DFT results

Th3P4-type Th<sub>3</sub>Sb<sub>4</sub>; PBEsol, at 300 K with vibrations; atomic volume at room temperature with phonon contributions (PBEsol): 29.19 Å³ per atom [observed: volume = 29.51 Å³/atom (diffraction)]
InGeBr<sub>3</sub> (No. 148); hybrid DFT (HSE06); calculated bandgap: 3.17 eV
BaTiF<sub>6</sub> (barium fluorotitanate) (No. 166); r²SCAN, of the electrons alone, at long wavelengths; index of refraction: 1.590; birefringence magnitude: 0.042
VCr<sub>2</sub>B<sub>4</sub>P (No. 187); a learned potential, on a structure that the potential relaxed and DFT didn't; volume after relaxation with a machine-learning interatomic potential instead of DFT: 8.76 Å³ per atom; MLFF formation energy E<sub>form</sub> of the MLFF-optimised structure without DFT re-optimisation: -0.513 eV per atom; energy relative to competing phases from a machine-learning potential, on a geometry optimized with the potential but not with DFT: 62 meV atom⁻¹
NaAcTe2 (R-3m); hybrid DFT (HSE06); calculated minimum direct band gap: 3.01 eV; density: 5.65 g/cm3; energy relative to competing phases: -22 meV atom⁻¹
Ca<sub>3</sub>PbSe<sub>4</sub> (No. 139); r²SCAN+rVV10, averaged at 300 K; avg. m<sub>h</sub>*: 0.21 m₀
LiMg<sub>2</sub>Ga<sub>2</sub> (No. 166), wavelength: 250, thickness: 10; DFT-PBEsol; b* color value (+ yellow, − blue): 0.00; metric chroma (C*): 0.00; α<sub>sol</sub> (flat surface): 17 %; luminous transmittance in daylight (10 nm film): 17 %; width of the spectral range with hyperbolic behavior: 0.00 eV; 250 nm reflectivity contrast between light polarizations: 5 points
HgBe<sub>2</sub>F<sub>6</sub> (No. 15); DFT (r2SCAN); density: 4.84 g/cm3; E<sub>coh</sub> per atom: 4.32 eV per atom
AgScSe<sub>2</sub> (No. 166); G0W0 with spin-orbit coupling; calculated bandgap: 2.07 eV
NaCuZnTe2 (I-4m2); r²SCAN+rVV10; formation energy: -0.48 eV per atom
Na<sub>3</sub>NbS<sub>4</sub> (No. 217); DFT (r2SCAN); net spin moment: 0.00 μB/atom
CaY<sub>2</sub>PtAs<sub>3</sub> (No. 194); DFT (r2SCAN); volume per atom: 23.6 Å³ per atom